First-principles data

HSE06 hybrid DFT gives ordered Sr₀.₅Ca₀.₅N₂ (No. 5) (uniaxial [010] strain of -1%) a cell volume per atom of 14 Å³/atom.

rMS-RPBEl gives MgYZn₂In (No. 22) a cell volume per atom of 21 Å³/atom.

PET-OMAD-S+D3(BJ) (machine-learned potential) gives In₂Ga₄NP₄As (No. 1) (+1% isotropic strain within the (100) plane) a cell volume per atom of 20 Å³/atom.

MACE-MPA-0 (machine-learned potential) gives zinc-blende beryllium telluride (uniaxial [001] strain of +0.75%) a cell volume per atom of 23 Å³/atom.

HSE06 hybrid DFT gives CrRu₂Pb (No. 166) a cell volume per atom of 15 Å³/atom.

SevenNet-0 (machine-learned potential) predicts that ordered Hf₀.₅Zr₁.₅O (No. 12) (remark: doubtful: it relaxed to a cell whose proportions differ from the given one's by over 8%) has a cell volume per atom of 16 Å³/atom.

MACE-MPA-0 (machine-learned potential) predicts that YZn₂AlGa (No. 22) has a cell volume per atom of 18 Å³/atom.

r2SCAN-L gives NbNiAg (No. 194) a cell volume per atom of 15 Å³/atom.

HSE06 hybrid DFT gives MgPb₄S₄Se (No. 12) a cell volume per atom of 26 Å³/atom.

SevenNet-l3i5+D3(BJ) (machine-learned potential) gives BaZrAs₂O₈ (No. 12) a cell volume per atom of 16 Å³/atom.

DFT (PBEsol) gives Ba₂P (No. 58) a cell volume per atom of 44 Å³/atom.

HSE06 hybrid DFT predicts that SnGe5 (Imm2) has a cell volume per atom of 25 Å³/atom.

DFT (PBEsol) gives nickel diphosphide (NiP₂) (No. 58) a cell volume per atom of 13 Å³/atom. When NiP2 (C2/c) is measured, the volume is 14.50 Å³/atom (diffraction).

PET-OMat-S (machine-learned potential) gives Ti₂PtNiAl₂ (No. 187) a cell volume per atom of 15 Å³/atom.

HSE06 hybrid DFT gives Sc₂Ru₃Pt (No. 166) a cell volume per atom of 16 Å³/atom.

DFT-LDA gives CV₂ (No. 164) (uniaxial [112̄0] strain of +2.4%) a cell volume per atom of 10 Å³/atom. Experimentally, unstrained CV2 (Pbcn) has a volume of 10.99 Å³/atom (diffraction).